Computed values

compound & space group & system & functional & remark & result & lab value \\
\hline
FeIn$_{2}$Cu$_{3}$S$_{6}$ & #5 & - & hybrid DFT (HSE06) & not the ground state & largest spin moment on one atom 3.809 μB & - \\
LiY2RuO6 & P21/c & - & DFT (r2SCAN) & not the ground state; doubtful: differences from other cells or methods may come from unequal k-meshes, smearings or other settings & largest spin moment on one atom 1.760 μB & - \\
In$_{2}$Cu$_{2}$Co & #156 & - & HSE12s & doubtful & largest spin moment on one atom 2.046 μB & - \\
AlCoIrNb & #216 & - & DFT-LDA & doubtful: the smearing may have much effect on the result & largest spin moment on one atom 1.176 μB & - \\
Ni$_{2}$SiO$_{4}$ & #227 & - & DFT (r2SCAN) & - & largest spin moment on one atom 1.683 μB & Ni2SiO4 (Pnma): ordered moment 2.03 μB (for Ni, 2 K, neutron powder diffraction) \\
MgMnC2O6 & R-3 & -0.5% biaxial strain in the (10-10) plane & DFT (PBEsol) & - & largest spin moment on one atom 4.335 μB; energy relative to the unstrained cell 0.292 meV/atom; mean in-plane stress, positive in tension -0.968 GPa & - \\
MnS & #36 & lattice fixed to that of MnSe & PBEsol+U & - & largest spin moment on one atom 4.582 μB & unstrained MnS (α, Fm-3m): ordered moment 5 μB (for Mn, 4.2 K) \\
ordered FrMnBr$_{0.5}$Cl$_{2.5}$ & #38 & +2.4% uniaxial deformation along [100], cell otherwise fixed & hybrid DFT (HSE06) & not the ground state & largest spin moment on one atom 4.623 μB & - \\
InRuBa$_{2}$O$_{6}$ & #225 & - & PBEsol+SOC & not the ground state & largest spin moment on one atom 1.863 μB; largest orbital moment on one atom, in size 0.040 μB & - \\
LiFe2IO6 & R3 & - & PBEsol+SOC & - & largest spin moment on one atom 3.626 μB; largest orbital moment on one atom, in size 0.026 μB & - \\
Cu2FeSiSe4 & Fmm2 & - & M06-SX & - & largest spin moment on one atom 3.528 μB & - \\
Hf2V2CN3 & P4/mmm & - & DFT (r2SCAN) & doubtful & largest spin moment on one atom 1.442 μB & - \\